Calculated properties

Ni5Al6 (P-3m1), (11-20) surface, no spin by DFT-r2SCAN -> vacuum work function 4.79 eV
D019 Ti3In (P63/mmc), (0001) surface by DFT-r2SCAN -> vacuum work function 4.28 eV
sodium ruthenium oxide (NaRu2O4) (Pnma), (001) surface plane by DFT-r2SCAN -> vacuum work function 4.22 eV
C14 Mo2Co3Si(11-20) by DFT-r2SCAN -> vacuum work function 4.40 eV
Cu4Au3Zn intermetallic (P4/mmm), (112) surface plane by DFT-r2SCAN -> vacuum work function 4.92 eV
Ca2Pd3Cu intermetallic (R-3m), (0001) surface plane by DFT-r2SCAN -> vacuum work function 2.81 eV
cubic perovskite BaNbO3(210) by DFT-r2SCAN -> vacuum work function 2.13 eV
Mn2CuAl3 intermetallic (Cmmm), (100) surface plane by DFT-r2SCAN -> vacuum work function 4.60 eV
scandium tungsten silicide (ScWSi) (P-62m), (10-10) surface plane by DFT-r2SCAN -> vacuum work function 3.52 eV
iridium(110) by DFT-r2SCAN -> vacuum work function 5.16 eV [measured: work function 5.42 eV (fcc, single crystal, (110) face, field emission retarding potential)]
GdPt intermetallic (Pnma), (100) surface plane by r2SCAN+rVV10 -> vacuum work function 3.89 eV
C14 HfAl2 (P63/mmc), (11-22) surface by DFT-r2SCAN -> vacuum work function 4.12 eV
Fe5Ir3 intermetallic (Cmmm), (111) surface plane by DFT-r2SCAN -> vacuum work function 4.52 eV
β-tantalum(301) (P4_2/mnm) by DFT-PBEsol -> vacuum work function 3.97 eV [measured: Ta (Im-3m): work function 4.25 eV (value recommended in a review of measurements)]
aurihydrargyrumite (Au6Hg5), (21-30) surface plane by DFT-r2SCAN -> vacuum work function 4.71 eV
scandium zirconium silicide (ScZr2Si2) (P4/mbm), (201) surface plane by DFT-r2SCAN -> vacuum work function 4.03 eV